Computed values

crystal, space group, experiment, functional, result
As2 Ni1 Zr2, P6̄m2, -, PBEsol, magnetic moment 0.00 μ_B/atom
Na2 P2 Si1, Ibam, -, r2SCAN, calculated density 2.08 g/cm3; E_compound − E_competing phases -49 meV atom⁻¹; atomization energy per atom 3.24 eV/atom
potassium pentafluorotellurate, Cm, KTeF5 (Pbcm): volume = 17.48 Å³/atom (diffraction), r²SCAN+rVV10, mean atomic volume 15.9 Å³/atom
Hg3 Na3 Pb2 Sb1, P6₃/mcm, -, r2SCAN, mean atomic volume 26.6 Å³/atom
Ge3 S2 Se1, Cmc2₁, -, "r²SCAN, of the electrons alone, at long wavelengths", refraction index 3.017; double refraction 0.299
Co1 H6 Zr1, F4̄3m, -, r2SCAN, magnetic moment 0.00 μ_B/atom
Cu1 I1 Te1 Zn1, R3m, -, HSE06, heat of formation -0.49 eV/atom
Hg1 Ni1, Pm3̄m, -, PBEsol with the coupling to phonons, electronic specific heat coefficient γ 3.37 mJ/(mol K²)